First-principles data

Compound; Space group; Case; Theory; Remark; Heat of formation [eV/atom]; observed
SnPb3; P3m1; -; PET-OMAD-S (machine-learned potential); -; 0.21; -
Cs2SnPbI6; Pmn21; -; GGA-PBE; -; -1.14; -
Cd4TeSe3; P63mc; -; r2SCAN+D4; doubtful: it includes the strain energy of another functional's geometry; -0.68; -
MgZn7S6Se2; P3m1; -; r²SCAN; -; -1.02; -
YGaAl2O6; R32; -; GGA-PBE; -; -2.70; -
ordered Sc0.5In0.5N; P3m1; -; LDA; -; -1.15; -
Li4SnGe3N4O4; P1; -; GGA-PBEsol; -; -1.21; -
gamma-tellurium dioxide; -; -; r²SCAN; doubtful: it includes the strain energy of another functional's geometry; -1.11; TeO2 (P41212): formation enthalpy = -77.69 kcal/mol (298 K)
PdAsP; Cc; -; PET-OMat-S (machine-learned potential); -; -0.34; -
In2GaAl2As5; Cm; -; GGA-PBEsol; -; -0.30; -
ZrO2; P42/nmc; -; LDA; doubtful: it includes the strain energy of another functional's geometry; -3.86; ZrO2 (P21/c): formation enthalpy = -1101 kJ/mol (at 298.15 K)
CdHgSeTe; R3m; -; SevenNet-0 (machine-learned potential); -; -0.37; -
InCr3O4Cl4; Pmm2; -; rVV10; -; -1.68; -
Ga3PAs2; Imm2; -; GGA-PBEsol; -; -0.34; -
Au2CuSn3; P-6m2; -; GGA-PBEsol; -; -0.18; -
SnGeS2Se2; P2/m; -; PET-OMat-S (machine-learned potential); doubtful: it includes the strain energy of another functional's geometry; -0.21; -
CsTlCl3 (cesium thallium trichloride); Fm-3m; -; r²SCAN; -; -1.55; -
Ca6N2AsP; Pmn21; -; GGA-PBEsol; -; -1.16; -
Nb2O5 (niobium pentoxide); Cmcm; -; SevenNet-0 (machine-learned potential); -; -2.52; Nb2O5 (phase not stated): formation enthalpy = -1903.3 kJ/mol
MoTe2 (molybdenum ditelluride); P21/m; 2D sheet, 1L; PBE+D3(BJ); -; -0.12; -
Mn2SbBi; P-6m2; -; GGA-PBE; -; 0.08; -
RuIr3Si8; Cmmm; -; revPBE; doubtful: it includes the strain energy of another functional's geometry; -0.36; -
HfTi3N2; Amm2; -; r²SCAN; -; -1.44; -
ordered Sn0.25Si0.75; P1; -; GGA-PBEsol; -; 0.18; -